crystal, symmetry, case, lab value, functional, remark, result
wulfenite (PbMoO4), I41/a, -, "a = 5.435, c = 12.11 Å (wulfenite), density 6.7 g/cm³ (tetragonal, 298 K)", DFT (r2SCAN), -, cell length a 5.455 Å; cell parameter along the c axis 12.07 Å; mass density 6.792 g cm⁻³; ⟨d_NN⟩ 1.916 Å; average bond length from Pb to its 8 closest atoms 2.626 Å
orthorhombic Mg3O2Se, "Immm, no. 71", -, -, HLE17, -, calculated lowest direct bandgap 1.709 eV
tetragonal ThGeSe, "I4/mmm, no. 139", -, -, HISS, -, D(E) averaged from about 0.4 eV below to about 0.4 eV above E_F 0.129 states/eV per atom
AuTlBr4, C2/m, -2.25% biaxial strain in the (010) plane, -, rVV10, -, strain energy E_s 3.583 meV/atom; half-trace of the in-plane stress tensor (compression negative) -0.802 GPa
MnNiSi4, P4/mmm, -, -, DFT (PBEsol), -, bulk modulus B 173 GPa
monoclinic ordered SrBr0.75Cl1.25, "Pm, no. 6", -, -, r2SCAN+D3(BJ), -, "relative permittivity ε_r (electronic contribution, averaged over directions) 2.759; static refractive index n(0) averaged over directions 1.661"
PdSi, Pm-3m, -, -, hybrid DFT (HSE06), without LO-TO splitting, ω_max(Γ) 149 cm⁻¹
Mg3CdTe4, P-43m, at 2 GPa, "Mg3CdTe4 (alloy, F-43m): band gap 2.8 eV (film)", hybrid DFT (HSE06), -, calculated E_g 2.9 eV
MgZn2O3, P3m1, -, -, DFT (r2SCAN), -, volume 12 Å³ per atom
monoclinic BeMn4Se2Te3, "Cm, no. 8", -, -, DFT (r2SCAN), not the ground state, volume 28 Å³ per atom
Co2Pt2IrAl, P4mm, -, -, DFT (r2SCAN), -, mass density 15.00 g cm⁻³; ⟨d_NN⟩ 2.564 Å; cell length a 2.784 Å; cell parameter along the c axis 10.39 Å; mean bond length between the Ir site and its 12 nearest neighbours 2.709 Å
hexagonal Al3PAs2, "P63mc, no. 186", -2% uniaxial strain along [1-100], -, DFT (r2SCAN), -, calculated E_g 1.7 eV
Ge2SiC, P-4m2, +1.5% uniaxial strain along [110], -, DFT (r2SCAN), -, cell length a 3.590 Å; cell parameter along the c axis 5.129 Å; mass density 4.656 g cm⁻³; ⟨d_NN⟩ 2.155 Å; shortest C–neighbor distance in the first coordination shell 2.099 Å; longest center-to-vertex distance in the C coordination polyhedron 2.099 Å
CaMgFe4O6, C2/m, -, -, PBEsol+SOC, -, D(E) averaged from about 0.4 eV below to about 0.4 eV above E_F 0.539 states/eV per atom; maximum spin magnetic moment on a single atom 3.603 Bohr magnetons; largest magnitude of the atomic orbital moment μ_L 0.069 Bohr magnetons
TlGaS2, I4/mcm, -, -, mBEEF, -, volume 27 Å³ per atom
tetragonal Sr2Fe2OS2Cl2, "I4/mmm, no. 139", -, -, hybrid DFT (HSE06), -, C44 25.17 GPa; maximum spin magnetic moment on a single atom 3.571 Bohr magnetons; Poisson's ratio ν_H in the Hill approximation 0.306
hexagonal YTlSSe, "P-6m2, no. 187", -1.2% uniaxial strain along [0001], -, hybrid DFT (HSE06), -, calculated E_g 1.8 eV
tetragonal B5N2P2As, "I-4m2, no. 119", at 7.5 GPa, -, r2SCAN+rVV10, -, volume 9 Å³ per atom
rhombohedral Ge3SeS5, "R3, no. 146", -, -, rVV10, doubtful: the gap is so narrow that the bands may be inverted, directionally averaged hole effective mass (harmonic mean) 0.975 m_0
orthorhombic scandium gallium telluride ScGaTe3, "Cmc21, no. 36", -, -, r2SCAN+D3(BJ), -, formation enthalpy -0.9 eV atom⁻¹
monoclinic Sn2Ge2S3Te, "Pm, no. 6", -, -, r2SCAN+rVV10, -, volume 25 Å³ per atom
monoclinic InGa2BAs4, "Cm, no. 8", -, -, r2SCAN+D3(BJ)-ATM+SOC, doubtful: the gap is so narrow that the bands may be inverted, electron effective mass 0.06 m_0
hexagonal intermetallic YNi3Cu2, "P6/mmm, no. 191", -, -, hybrid DFT (HSE06), without LO-TO splitting, ω_max(Γ) 301 cm⁻¹
cubic intermetallic FeCo2Pb, "Fm-3m, no. 225", -, -, TM, -, volume 14 Å³ per atom